Sr₂SnS₃ [C2/c]
functional: PET-OMat-S (machine-learned potential)
average volume per atom: 27.4 Å³ per atom

Nb3Co2Cu [P4/mmm]
functional: PBEsol
average volume per atom: 13.9 Å³ per atom

Ba₂Zn₂Al [C2/m]
functional: MACE-MPA-0 (machine-learned potential)
average volume per atom: 30.2 Å³ per atom

Sc₂Ti₂Ni₈AlGa₃ [Cm]
functional: SevenNet-0 (machine-learned potential)
average volume per atom: 14.0 Å³ per atom

Zr₂TiCu [P4/mmm]
functional: r²SCAN
average volume per atom: 18.7 Å³ per atom

FeOCl-type ZrNCl
functional: r²SCAN+rVV10
average volume per atom: 19.6 Å³ per atom
experiment: ZrNCl (R-3m): volume 17.29 Å³/atom (diffraction)

InSbSe [Cm]
functional: HSE06+D3
average volume per atom: 34.1 Å³ per atom

MgZr₃Sc₃Sn [Pm]
functional: HISS
average volume per atom: 23.0 Å³ per atom

Pb₃SSeTe [C2/m]
functional: PBEsol
average volume per atom: 29.0 Å³ per atom

CoNiB₂ [Amm2]
functional: MACE-MPA-0 (machine-learned potential)
average volume per atom: 7.9 Å³ per atom

Ni₃Fe₂Pt [P1]
functional: MACE-MPA-0 (machine-learned potential)
average volume per atom: 12.2 Å³ per atom

V₇Pd [Im3̄m]
functional: PBEsol
average volume per atom: 13.1 Å³ per atom

Zn₃TlInSe₆ [R3]
functional: BEEF-vdW
average volume per atom: 27.5 Å³ per atom

Mn₃Ir₂Se₈ [C2/m]
functional: r²SCAN
remark: not the ground state
average volume per atom: 22.0 Å³ per atom

In [I4/mmm]
functional: PET-MAD-S 1.6 (machine-learned potential)
remark: doubtful: it relaxed to a cell whose proportions differ from the given one's by over 8%
average volume per atom: 26.4 Å³ per atom
experiment: volume 26.02 Å³/atom (diffraction)

Zn2SSe [Pmn21]
functional: HSE06
average volume per atom: 21.5 Å³ per atom

SrZnO₂ [Cmcm]
functional: r²SCAN
average volume per atom: 13.8 Å³ per atom
experiment: SrZnO2 (Pnma): volume 13.90 Å³/atom (diffraction)

HfTaGe [Pnma]
functional: PBEsol
average volume per atom: 17.8 Å³ per atom

K₂NaNbSe₄ [I4̄2m]
functional: r²SCAN
average volume per atom: 30.0 Å³ per atom

Hf₃Fe₂Cu [P4/mmm]
functional: PBEsol
average volume per atom: 15.4 Å³ per atom

PdAu4Sn [P-1]
functional: PET-OMat-S (machine-learned potential)
average volume per atom: 18.3 Å³ per atom

HfW₃C₄ [C2/m]
functional: MACE-MPA-0 (machine-learned potential)
average volume per atom: 10.9 Å³ per atom

rock-salt InAs [Fm3̄m]
functional: LDA
average volume per atom: 21.9 Å³ per atom
experiment: InAs (F-43m): volume 27.79 Å³/atom (diffraction)

IrPTe [Pmn2₁]
functional: r²SCAN
average volume per atom: 19.3 Å³ per atom